{"formula": "gaseous Ir(CO)2", "case": "name: dicarbonyliridium", "xc": "binary-encounter-Bethe (BEB) theory on G0W0 levels//ωB97X-D3(BJ)", "remark": "not checked against measurements", "electron-impact ionization rate coefficient (Maxwellian electrons, kT = 2 eV) [m³/s]": 7.5e-16, "electron-impact ionization rate coefficient (Maxwellian electrons, kT = 3 eV) [m³/s]": 4.6e-15, "electron-impact ionization rate coefficient (Maxwellian electrons, kT = 5 eV) [m³/s]": 2.3e-14, "electron-impact ionization rate coefficient (Maxwellian electrons, kT = 10 eV) [m³/s]": 1e-13}
{"formula": "indium gallium oxide (amorphous, 1 In per 2 Ga)", "case": "Ga atom (bonded to 4 O; 3.17 Å from the defect) at an O vacancy holding two H (charge 0; as two H on metals; the missing O was bonded to 2 Ga; nearest metals Ga at 1.7 Å, Ga at 1.9 Å, Ga at 2.6 Å, In at 3.4 Å and In at 3.5 Å)", "xc": "DFT-r2SCAN", "remark": "not checked against measurements; a learned potential made the glass; includes a lasting rearrangement of the glass; with the core hole its sign may differ", "initial-state Ga 1s binding-energy shift (relative to its element's mean in the defect-free film) [eV]": -0.21, "initial-state Ga 1s binding-energy shift (relative to the same atom without the defect) [eV]": -0.34}
{"formula": "wurtzite AlN", "case": "nearest-neighbor O_N–Hf_Al pair, charge 0, atom: O with 3 Al at 1.79 to 2.03 Å and 1 Hf at 2.11 Å, part of the defect", "xc": "PBEsol ΔSCF on r2SCAN geometries", "remark": "such values missed their lab check", "core-level O 1s binding-energy shift (relative to O on N's site at charge +1) [eV]": -2.09}
{"formula": "gaseous CF2BrI", "case": "name: bromodifluoroiodomethane", "xc": "binary-encounter-Bethe (BEB) theory on G0W0 levels//ωB97X-D3(BJ)", "remark": "not checked against measurements", "total electron-impact ionization cross section at 12 eV [Å²]": 0.598, "total electron-impact ionization cross section at 15 eV [Å²]": 2.37, "total electron-impact ionization cross section at 20 eV [Å²]": 5.07, "total electron-impact ionization cross section at 30 eV [Å²]": 8.93, "total electron-impact ionization cross section at 50 eV [Å²]": 12.0, "total electron-impact ionization cross section at 70 eV [Å²]": 12.6}
{"formula": "the aqueous reaction H2O + Si(OH)3(OSc(OH)2(H2O)) → Si(OH)4 + Sc(OH)3(H2O)", "case": "undissociated molecules at 1 mol/L in pure water, no explicit solvent", "xc": "DLPNO-CCSD(T)/CBS//B3LYP-D4 plus ωB97M-V/SMD solvation", "remark": "checked against only a few measurements", "Gibbs energy of reaction at 25 °C [kJ/mol]": 21.9}
{"formula": "metathesis reaction Hf(CH3)2F2 + Al(CH3)3 → Hf(CH3)3F + Al(CH3)2F in the gas phase", "xc": "collision-limit rate theory on ωB97M-V//ωB97X-D3(BJ)", "remark": "not checked against measurements; no saddle was found, and the real rate may be far lower", "log10 of an upper bound on the rate constant in cm³ molecule⁻¹ s⁻¹ (100 °C, high-pressure limit)": -13.3, "log10 of an upper bound on the rate constant in cm³ molecule⁻¹ s⁻¹ (200 °C, high-pressure limit)": -12.2, "log10 of an upper bound on the rate constant in cm³ molecule⁻¹ s⁻¹ (300 °C, high-pressure limit)": -11.5, "log10 of an upper bound on the rate constant in cm³ molecule⁻¹ s⁻¹ (400 °C, high-pressure limit)": -11.1}
{"formula": "N2O* → NO* + N* on Rh(111) already carrying 3.0 × 10¹⁴ CH2CHCH2/cm²", "case": "slab cell with a surface area of 1.01 nm²", "xc": "optB88-vdW//rev-vdW-DF2", "remark": "not checked against measurements", "reaction energy (each species adsorbed separately) [eV]": -1.68}
{"formula": "hydroxylated anatase TiO2(001), with 4.7 terminal OH per nm²", "case": "Ti atom (in C11H18OTi; bonded to O and 5 C, and to 2 O of the surface) of the adsorbed product of the step O-H* + O-Ti(C5Me5)(OMe)2* → (O)2Ti(C5Me5)(OMe)* + MeOH (earlier: Ti(C5Me5)(OMe)3 binds at O-H and loses OMe as MeOH), coverage 0.78 per nm²", "xc": "PBEsol ΔSCF on r2SCAN+rVV10 geometries", "remark": "its lab check passed, but had no case like this; the real surface's full reconstruction is left out; its calibration, in a metal, may not carry over; the product may have lower forms; less sure for a transition metal in a compound", "core-level Ti 2p3/2 binding energy (from the vacuum level of the adsorbate-free surface, calibrated to one measured line) [eV]": 461.96}
{"formula": "hexagonal La2O3", "sg": "P-3m1", "case": "Hf on La's site next to Sr on La's site, charge -2, on the O site with 4 La at 2.37 to 2.45 Å, atom: O with 1 Hf at 2.16 Å, 3 La at 2.59 to 2.79 Å and 1 Sr at 2.88 Å, 2.2 Å from the defect", "xc": "r2SCAN ΔSCF", "remark": "such values missed their lab check", "core-level O 1s binding-energy shift (relative to the same site in the perfect crystal) [eV]": 0.24, "core-level O 1s binding-energy shift (relative to the mean over O's sites in the perfect crystal) [eV]": -0.02, "initial-state part of the O 1s shift (relative to the same site in the perfect crystal) [eV]": 0.06, "final-state (screening) part of the O 1s shift (relative to the same site in the perfect crystal) [eV]": 0.18}
{"formula": "Ti", "sg": "P63/mmc", "case": "isolated [0001] nanowire with a diameter of 0.44 nm, made, longitudinal transport at 300 K, 4 atoms per period", "xc": "DFT-r2SCAN", "remark": "not checked against measurements; a lower magnetic state may have been missed; magnetic here, unlike the bulk, perhaps spuriously; another spin state competes", "ballistic conductance (Fermi level shifted by -0.2 eV) [G₀]": 1.33, "ballistic conductance (Fermi level shifted by -0.1 eV) [G₀]": 1.50, "ballistic conductance (Fermi level shifted by +0.1 eV) [G₀]": 2.44, "ballistic conductance (Fermi level shifted by +0.2 eV) [G₀]": 1.78}
{"formula": "Mo2C", "sg": "Pbcn", "case": "Fe2N-type ζ phase, a shortest and b longest axis", "xc": "RPBE", "lattice constant a [Å]": 4.763, "lattice constant b [Å]": 6.086, "lattice constant c [Å]": 5.245, "measured": "a = 4.731 Å (powder XRD, on the paper's own axes)"}
{"formula": "4H-SiC", "case": "nearest-neighbor Ti_Si–Cl_C pair, 4H polytype, charge 0, spin 1/2, on the quasi-cubic site of C and the quasi-cubic site of Si, about Cs symmetry, nucleus: Cl with 2 Si at 2.22 to 2.24 Å and 1 Ti at 2.41 Å, part of the defect, 2.41 Å from the atom with the most spin", "xc": "DFT-HSE06", "remark": "the ground state is unsure", "quadrupole coupling eQVzz/h of ³⁵Cl [MHz]": 20.1, "field-gradient asymmetry η": 0.66, "net spin on the atom (in its Voronoi cell) [electrons]": 0.026, "net s spin on the atom (in its PAW sphere) [electrons]": -0.001, "net p spin on the atom (in its PAW sphere) [electrons]": -0.009, "net d spin on the atom (in its PAW sphere) [electrons]": 0.010}
{"formula": "Ga2O3 in the amorphous state", "case": "O atom (bonded to 3 Ga; 2.87 Å from the defect) at interstitial H (charge -1; as H on metal; nearest metals Ga at 1.5 Å, Ga at 2.5 Å, Ga at 2.8 Å, Ga at 3.0 Å and Ga at 3.2 Å)", "xc": "HSE06 on r2SCAN geometries", "remark": "such values missed their lab check; a learned potential made the glass; usually not the lowest form at this charge; includes a lasting rearrangement of the glass; the sign means little, as η is near 1", "quadrupole coupling C_Q of ¹⁷O [MHz]": 3.56}
{"formula": "fluorinated monoclinic ZrO2(-111), with 18.0 F per nm²", "case": "ligand transfer F* + AlCl2(CH3) → Cl* + AlFCl(CH3), which hands Cl to a top Zr atom (originally bonded to 5 F and 3 O), 1.33 nm² cell", "xc": "r2SCAN+rVV10", "remark": "the starting site has a lower form; the surface is metastable, as it has a lower form", "Bader charge of the reacting F atom at the transition state [e]": -0.83, "Bader charge of the reacting Al atom at the transition state [e]": 2.47, "Bader charge of the reacting Cl atom at the transition state [e]": -0.68}
{"formula": "cation-codoped polar orthorhombic Hf0.5Zr0.5O2 containing Y (12.5% of cation sites) and Mo (6.25% of cation sites)", "case": "zero stress, single Hf13Zr13Y4Mo2O64 SQS, homogeneous polarization switching via the tetragonal phase", "xc": "DFT-PBEsol", "remark": "the same calculation in r2SCAN+rVV10 missed its lab check; the tetragonal structure is distorted; real films switch at far lower fields", "intrinsic coercive field from the path's steepest slope (forward) [MV/cm]": 9.4, "intrinsic coercive field from the path's steepest slope (backward) [MV/cm]": 9.0}
{"formula": "Ni(tmeda) adsorbed on Al-terminated NiAl(100)", "case": "tmeda: tetramethylethylenediamine", "xc": "RPBE//rev-vdW-DF2", "remark": "the same calculation in rev-vdW-DF2 missed its lab check", "formation energy (against Ni(s), CH4(g), NH3(g) and H2(g)) [eV]": 6.34}
{"formula": "reaction Al(C2H5)(EtCp)* → Al(C2H5)* + (EtCp)* on Al/Ru-terminated RuAl(110)", "xc": "rev-vdW-DF2", "remark": "this method missed its lab check; an adsorbate's ring lies on the surface, and has nearly left its metal", "activation barrier from the adsorbed reactant [eV]": 0.27}
{"formula": "the gas-phase dissociation MoCl2(NCMe)2 → MoCl(NCMe)2 + Cl", "case": "NCMe: acetonitrile", "xc": "PBE0-D3(BJ)//ωB97X-D3(BJ)", "remark": "not checked against measurements", "bond dissociation energy at 0 K [eV]": 2.90}
{"formula": "reaction Ti(CH3)Cl3* → Ti(CH2)Cl3* + H* on Al-terminated Al3Ti(110) precovered with 5.7 C2H5 per nm²", "case": "slab cell with a surface area of 1.4 nm²", "xc": "r2SCAN+rVV10//rev-vdW-DF2", "remark": "the same calculation in rev-vdW-DF2 missed its lab check on clean surfaces' barriers; the layer rearranges into a higher form than its reference, and a lower one may exist; a lower path may have been missed", "energy of the transition state relative to the gas-phase reactant [eV]": 1.56}
{"formula": "As vacancy near the interface of pseudomorphic In0.5Al0.5As on In0.5Ga0.5As(001)", "case": "2.2 Å into the In0.5Al0.5As from interface 1, at a site bonded to 2 Al + 2 In, Fermi level at the VBM of In0.5Ga0.5As, against grey As", "xc": "DFT-r2SCAN", "remark": "one site in one model; includes a wider rearrangement of the stack; not checked against measurements", "formation energy (charge -2) [eV]": 4.84}
{"formula": "indium zinc oxide (amorphous, 1 In per 2 Zn)", "case": "Zn atom (bonded to 4 O; to 5 O without the defect; 3.36 Å from the defect) at an O vacancy (charge +2; the missing O was bonded to 2 In and 1 Zn; nearest metals In at 2.1 Å, Zn at 2.2 Å, In at 2.3 Å, Zn at 2.6 Å and Zn at 3.2 Å)", "xc": "LAK on r2SCAN geometries", "remark": "such values missed their lab check; a learned potential made the glass; the sign means little, as η is near 1", "quadrupole coupling C_Q of ⁶⁷Zn [MHz]": 16.8}
{"formula": "slab model of the tetragonal Hf0.5Zr0.5O2 (101) surface (P42/nmc, free-standing, 6 cation layers)", "case": "hkl in the 3.6 × 3.6 × 5.2 Å setting, alternating-plane Hf/Zr ordering, unpassivated, 1 Mg-substituted Hf sites and 1 O vacancy per 45 Å² cell, dopants in the first cation layer from the surface", "xc": "LDA on r2SCAN+rVV10 geometries", "remark": "not checked against measurements; the doped film is only metastable", "solution energy (taking up rock-salt MgO and giving off monoclinic HfO2) [eV per Mg]": 0.193, "change on doping in the vacuum-level step (face near the dopants minus far face) [eV]": -0.23}
{"formula": "aqueous Si-N acid hydrolysis of Si(OH)3-NHSiH3 (SiN cluster model) with H3O⁺", "case": "cluster-continuum, 1 added explicit waters, etchant at 1 M, addition–elimination via an adduct", "xc": "LC-ωPBE-D3(BJ)/SMD//B3LYP-D4", "remark": "this method missed its lab check; with so few waters the barrier may be far off; ωB97M-V's Si-N barriers are far below those from measured etch rates", "Gibbs energy barrier at 25 °C (largest rise from the reactants or any minimum reached first) [kJ/mol]": 26.3, "log10 of the Eyring rate per bond in s⁻¹ (25 °C, 1 mol/L of etchant)": 8.2}
{"formula": "OH-terminated α-cristobalite SiO2(101) with 4.9 single Si-OH groups per nm²", "case": "band of the O-H stretch of hydrogen-bonded OH bonded to Hf and Si (one mode per cell) at the reacting site before the step O-HfBr3* + H2S → O-HfBr2(SH)* + HBr (earlier: HfBr4 binds at O-H and loses Br as HBr), 1.6 nm² per periodic cell", "xc": "r2SCAN+rVV10", "remark": "such values missed their lab check in r2SCAN+rVV10", "harmonic wavenumber [cm-1]": 3511, "harmonic wavenumber with D in place of H [cm-1]": 2557}